Simulation summary

Q: What does HSE06 give for CsZnAlAs2 (I-4m2, No. 119)?
A: The calculated least direct gap is 1.27 eV.

Task: estimate the HSE06 result for Zr2RuPtSb2 (I-42d, No. 122).
Answer: calculated least direct gap 1.86 eV

Q: What does r²SCAN give for Be2ScF7 (C2, No. 5)?
A: The calculated least direct gap is 7.61 eV.

Q: What does HSE06 give for Ba3Mg3Bi4 (I-43d)?
A: The calculated least direct gap is 0.80 eV.

Q: What does HSE06 give for Rb2ZrF6 (P-3m1)?
A: The calculated least direct gap is 9.14 eV.

Task: estimate the r²SCAN result for Na5AgPdF8 (Immm, No. 71).
Answer: calculated least direct gap 1.53 eV

Task: estimate the r2SCAN+rVV10 result for Cs2LiBr3 (I-4m2, No. 119).
Answer: calculated least direct gap 5.30 eV

Task: estimate the r2SCAN+U+rVV10 result for Ra2CrWO6 (I4/mmm, No. 139).
Answer: calculated least direct gap 0.87 eV

Task: estimate the r2SCANh result for Ba2Hf3O8 (I-4m2, No. 119).
Answer: calculated least direct gap 5.12 eV, calculated band gap with spin-orbit coupling 4.81 eV, density 8.39 g/cm³ and energy above competing phases 43 meV/atom

Task: estimate the r2SCAN0 result for CdSnF6 (R-3).
Answer: calculated least direct gap 7.63 eV, density 4.62 g/cm³ and energy above competing phases -83 meV/atom

Q: What does HSE06 give for BaAc2Th2O8 (R-3m, No. 166)?
A: The calculated least direct gap is 4.51 eV.

Task: estimate the r²SCAN result for orthorhombic yttrium manganite (Pnma, No. 62).
Answer: calculated least direct gap 1.16 eV
Experimentally, YMnO3 (P63cm) has an optical gap of 1.35 eV (powder, absorption edge).

Task: estimate the HSE06 result for RbLaO2 (R-3m, No. 166).
Answer: calculated least direct gap 4.83 eV

Q: What does HSE06 give for Au3IrI6 (R-3, No. 148)?
A: The calculated least direct gap is 2.37 eV.

Q: What does r2SCANh give for ordered In0.2Al0.8P (Pna2_1, No. 33)?
A: The calculated least direct gap is 2.72 eV, the density is 2.94 g/cm³ and the energy above competing phases is 6 meV/atom.

Task: estimate the PBE result for MgHf2O5 (Cmcm).
Answer: calculated least direct gap 4.81 eV